| crystal | space group | case | theory | remark | result | expt. |
|---|---|---|---|---|---|---|
| Hg6SeTe5 | Cm | (010) surface plane, 6.8 Å thick | GGA-PBEsol | - | average nearest-neighbor distance 2.728 Å; geometric slab thickness excluding atomic radii 4.939 Å; separation of the closest pair of atoms 2.646 Å | - |
| FeTi | Pm-3m | neutral point defect v_Ti, Ti-rich environment, 32 atoms per supercell | PET-MAD-S 1.6 (machine-learned potential) | - | defect formation enthalpy ΔHf 4.15 eV | - |
| Sn3GeO8 | Cmmm | point defect Ga_Sn (site 2 of 2), 1/6 substitution | GGA-PBEsol | - | calculated max. energy gap near EF 1.160 eV; calculated E_gap (HOMO-LUMO) 0.000 eV | - |
| K3RbSeS4 | R3m | - | GGA-PBE | - | atomic volume 32.5 Å³/atom | - |
| BaZnF4 | Cmc21 | (110) surface, 8.0 Å film | r²SCAN | - | calculated min. direct gap 5.265 eV | - |
| WMoTeSe3 | - | 2D form | rev-vdW-DF2 | doubtful | VBM depth below vacuum 5.08 eV | - |
| TiHfCN | R3m | neutral N vacancy (next to 3 Hf and 3 Ti), 32-atom cell | GGA-PBEsol | - | DOS near EF (about ±0.4 eV) 0.274 states/eV per atom | - |
| NbWSe4 | P-6m2 | - | GFN1-xTB (tight binding) | - | DOS near EF (about ±0.4 eV) 0.580 states/eV per atom | - |
| β-iron monoboride | - | (001) surface plane, 4.0 Å thick | GGA-PBE | - | average nearest-neighbor distance 1.866 Å; geometric slab thickness excluding atomic radii 2.849 Å; separation of the closest pair of atoms 1.671 Å | - |
| LaSi2TaO8 | I-4m2 | (100) surface plane, 10.3 Å thick | GGA-PBE | - | conduction band minimum below the vacuum level 4.01 eV | - |
| Y2Te2S | - | 2D form | HSE06@PBE | - | VBM depth below vacuum 6.11 eV | - |
| WMoS4 | P-6m2 | - | HSE | - | calculated max. energy gap near EF 1.387 eV; calculated E_gap (HOMO-LUMO) 1.387 eV | WMoS4 (alloy, P63/mmc): band gap 1.4 eV (photoluminescence at ambient conditions) |
| monoclinic KO3Cl | P21/m | Te substituting for Cl, 1 in 8 | GGA-PBEsol | - | total magnetic moment per cell 1 μB; maximum local spin moment 0.224 μB | - |
| CuAlHfTiO6 | R3 | - | GGA-PBE | - | atomic volume 10.6 Å³/atom | - |
| Al7P3As2Sb2 | R3m | neutral point defect v_Sb (site 1 of 2), 56-atom supercell | r²SCAN | - | maximum local spin moment 0.073 μB | - |
| PtPdGeSi | Pmn21 | (100) surface plane, 5.4 Å thick | LDA | doubtful: it includes the strain energy of another functional's geometry | E_surf 1.52 J/m² | - |
| CuNi3Al4 | Im-3m | - | MACE-MPA-0 (machine-learned potential) | - | Hill shear modulus 63.93 GPa; modulus of elasticity (Hill average) 169.6 GPa; frequency of the highest optical mode at Γ in the computed cell 344.9 cm⁻¹; NiAl–CuAl mixing energy (Pm-3m endmembers as reference) -20.30 meV/atom | - |
| bismuth-I | - | - | PBEsol+D3(BJ) | doubtful | DOS near EF (about ±0.2 eV) 0.083 states/eV per atom | - |
| wurtzite gallium(III) nitride | - | (10-10) surface plane, 8.4 Å thick | LDA | - | VBM depth below vacuum 5.99 eV | GaN (P63mc): ionisation energy 7.5 eV (p-type; sum of electron affinity and band gap) |
| InAl2N3 | Cm | - | GGA-PBE | - | average nearest-neighbor distance around Al (CN = 4) 1.935 Å | - |
| InS | P63/mmc | sheet, 1 layer | PBE0@PBE | - | calculated bandgap energy 3.33 eV | bulk InS (orthorhombic, Pnnm): band gap 2.07 eV (4.2 K) |
| Cd2HgZn2S5 | R3m | (11-20) surface plane, 6.0 Å thick | LDA | - | calculated bandgap energy 1.82 eV | - |
| NbWS4 | P-6m2 | point defect P_S (next to 3 W), doped with 25% phosphorus | rVV10 | - | DOS near EF (about ±0.4 eV) 0.219 states/eV per atom | - |
| RuNiGe2 | Pmn21 | (010) surface plane, 11.2 Å thick | MS2 | doubtful: it includes the strain energy of another functional's geometry | E_surf 2.60 J/m² | - |
| SnGe9Si2 | P3m1 | point defect Ga_Sn, 1/4 substitution | GGA-PBEsol | - | lattice parameter a 4.001 Å; cell length c 19.91 Å; average nearest-neighbor distance at the 4-coordinate dopant site 2.434 Å; ΔV_atom/V_atom -1.101 % | - |
| rubidium hexafluoronickelate(IV) | Fm-3m | - | GGA-PBEsol | - | atomic volume 16.4 Å³/atom | volume 16.83 Å³/atom (diffraction) |
| Zr3Ag | P4/mmm | point defect Sc_Zr (site 1 of 2), biaxial ε∥ = -1% on (001), 16.7% Sc | GGA-PBEsol | - | lattice parameter a 4.301 Å; cell length c 4.430 Å; average nearest-neighbor distance at the 12-coordinate dopant site 3.072 Å; ΔV_atom/V_atom 0.611 % | - |
| MgZn3O4 | Amm2 | (010) surface plane, 11.7 Å thick | BLYP | doubtful: it includes the strain energy of another functional's geometry | E_surf 2.44 J/m² | - |
| Ga2AlAs2Sb | Imm2 | neutral point defect v_Sb, 30-atom supercell | PBE+rVV10L | - | calculated E_gap (HOMO-LUMO) 0.000 eV | - |
| Mo2Se3Te | P3m1 | point defect As_Se (site 1 of 3), 1-in-12 doping, with -3% equibiaxial strain parallel to (0001) | PBE+D3(BJ) | - | lattice parameter a 3.231 Å; cell length c 12.90 Å; average nearest-neighbor distance at the 3-coordinate dopant site 2.528 Å; ΔV_atom/V_atom -1.753 % | - |
| GeSiO4 | P21/c | (010) surface plane, 8.7 Å thick | LDA | - | calculated bandgap energy 2.72 eV | - |
| RuIrSi2 | P4/mmm | (110) surface plane, 19.0 Å thick | r2SCAN+SOC | doubtful: it includes the strain energy of another functional's geometry | E_surf 0.54 J/m² | - |